Crystal	Symmetry	System	experiment	Method	Remark	Result
LaYBC2	I4mm	(100) surface, 9.4 Å film	-	DFT-r2SCAN	doubtful: the cell's symmetry or starting geometry may have kept it from a lower structure	film thickness measured between the outermost atomic centers 7.769 Å
Cd5MgSe4Te2	P3m1	Bi replacing Se (site 3 of 4), 1 out of 12	-	DFT-PBEsol	doubtful	net spin magnetisation per cell 0.283 Bohr magnetons; largest atomic spin magnetic moment 0.062 Bohr magnetons
Ga5InP4As2	C222	neutral P antisite on the Ga site (site 2 of 3), relative to the pure elements, supercell of 24 atoms	-	DFT-HSE06	doubtful: it includes the strain energy of another functional's geometry	E_f 3.17 eV
Al8Pt2Rh5Ir	Fmmm	-	-	r²SCAN+SOC	doubtful: it includes the strain energy of another functional's geometry	heat of formation -1.08 eV/atom
MoMn2B4	Immm	(100) surface, 4.5 Å film	-	BEEF-vdW	-	WF 5.15 eV
Ga2AsSb	P2_1	(001) slab, 10.9 Å thin film	-	DFT-PBEsol	-	surface energy per unit area 0.53 J m⁻²
strontium yttrate (SrY2O4)	Cmcm	Na replacing Sr, with 25% sodium	undoped SrY2O4 (Pnma): band gap 6.1 eV (vacuum-ultraviolet reflectance)	DFT-HSE06	-	calculated largest energy gap near the Fermi level 3.638 eV; calculated E_LUMO − E_HOMO 0.966 eV; net spin magnetisation per cell 1 Bohr magnetons; largest atomic spin magnetic moment 0.453 Bohr magnetons
GaCuSrN	P4/nmm	(100) slab, 15.0 Å thin film	-	DFT-PBEsol	-	DOS near EF (about ±0.2 eV) 0.327 states/eV per atom
Pb5CdS6	C2/m	In substituting for Pb (site 3 of 3), 1 in 15	-	DFT-r2SCAN	-	unit-cell edge length a 7.215 Å; b lattice parameter 12.41 Å; c-axis length 7.219 Å; ⟨d⟩ from the doped site to its 6 NNs 2.856 Å; ΔV_atom/V_atom -1.064 %
LiNbO3-type magnesium metatitanate	R3c	-	MgTiO3 (R-3): volume 10.25 Å³/atom (diffraction)	DFT-r2SCAN	-	V/N 10.2 Å³/atom
Lu2CsBr7	Cmmm	-	-	DFT-r2SCAN	-	Hill shear modulus 16.31 GPa; VRH Young's modulus 41.60 GPa; Poisson's ratio from the Hill-averaged bulk and shear moduli 0.275; polycrystalline longitudinal sound velocity 3.257 km/s; transverse acoustic velocity vT in polycrystalline form 1.814 km/s; Debye characteristic temperature from elastic data 184.0 K
Ni4IrSc5	P4/mmm	(110) slab, 4.4 Å thin film	-	DFT-PBEsol	doubtful	DOS near EF (about ±0.2 eV) 0.776 states/eV per atom
InZnHf4C2	P-6m2	neutral Hf-site vacancy (site 2 of 2), relative to the pure elements, supercell of 32 atoms	-	SevenNet-l3i5 (machine-learned potential)	-	E_f 3.83 eV
CaSrBa2Te4	P2/m	As replacing Te (next to 3 Ba, 2 Ca and 1 Sr), with 6.25% arsenic	-	DFT-r2SCAN	-	net spin magnetisation per cell 1 Bohr magnetons; largest atomic spin magnetic moment 0.601 Bohr magnetons
InGa2AlAs4	Pm	neutral Al vacancy, 32-atom cell, from the pure elements	-	DFT-PBEsol	-	E_f 3.27 eV
AuO	P2_1/c	(110) slab, 14.0 Å thin film	-	SCAN+rVV10	doubtful: it includes the strain energy of another functional's geometry	surface energy per unit area 1.30 J m⁻²